KrF3 [P21/c, No. 14], at 1 GPa
functional: rVV10
atomic volume: 15.6 Å³/atom

Rb2Ag2HfTe4 [C2/m, No. 12], +2% biaxial strain in the (001) plane
functional: DFT (r2SCAN)
atomic volume: 33.0 Å³/atom

MnPt2Cd [P4/mmm, No. 123]
functional: hybrid DFT (HSE06)
atomic volume: 16.1 Å³/atom

Sc2PdSb3 [P-4m2, No. 115], -1.5% biaxial strain in the (001) plane
functional: DFT (r2SCAN)
atomic volume: 22.4 Å³/atom

Na3MnCl5 [I4/mcm, No. 140]
functional: DFT (r2SCAN)
atomic volume: 23.7 Å³/atom

Ag3TlZrS4 [P-43m, No. 215]
functional: DFT-PBEsol
atomic volume: 26.0 Å³/atom

TiNbMo14 [Cmmm]
functional: DFT (r2SCAN)
atomic volume: 15.8 Å³/atom

KCuZnO2 [C2/m, No. 12]
functional: DFT (r2SCAN)
atomic volume: 15.3 Å³/atom

In3As2Sb [P-3m1, No. 164]
functional: MS-B86bl
atomic volume: 24.8 Å³/atom

niobium digermanide [I4/mmm, No. 139], +1.5% biaxial strain in the (001) plane
functional: MACE-MPA-0 (machine-learned potential)
atomic volume: 17.1 Å³/atom

copper indium ditelluride [Pmn21, No. 31]
functional: SCAN
atomic volume: 29.8 Å³/atom
experiment: CuInTe2 (I-42d): volume 29.33 Å³/atom (diffraction)

CaNiGe2 [Cmcm, No. 63]
functional: DFT (r2SCAN)
atomic volume: 18.2 Å³/atom

NbWMoS6 [P3m1, No. 156]
functional: GFN1-xTB (tight binding)
remark: doubtful: it relaxed to a cell whose proportions differ from the given one's by over 8%
atomic volume: 16.8 Å³/atom

MgCd3S2Se2 [R3m]
functional: SCAN+rVV10
atomic volume: 26.0 Å³/atom

MgBeZn2Se4 [C2, No. 5]
functional: hybrid DFT (HSE06)
atomic volume: 22.2 Å³/atom

cadmium aluminum oxide [P-42m, No. 111]
functional: DFT-PBEsol
atomic volume: 13.1 Å³/atom